Computed values

According to DFT-HSE06, Ti3Pt4 [I4/mmm] (+0.8% uniaxial strain along [100]) has a volume of 15.9 Å³ per atom.

At the DFT (LDA) level, YbNi4Au [F-43m] (remark: doubtful) shows a volume of 12.6 Å³ per atom.

At the DFT-r2SCAN level, K2HgCl4 [C2/m] shows a volume of 29.2 Å³ per atom. Measurements on K2HgCl4 (Pnma) find a volume of 30.60 Å³/atom (diffraction).

At the DFT-PBEsol level, In3Al [Cmmm] shows a volume of 23.5 Å³ per atom.

At the DFT-PBEsol level, FeTaF6 [Fm-3m] shows a volume of 16.2 Å³ per atom.

At the DFT-r2SCAN level, Rb2LiOCl [P4/mmm] shows a volume of 24.0 Å³ per atom.

At the DFT-PBEsol level, Be2Zn2Se3Te [R3m] shows a volume of 20.9 Å³ per atom.

According to MACE-MPA-0 (machine-learned potential), Mg4GeTe3S2 [Cm] has a volume of 24.1 Å³ per atom.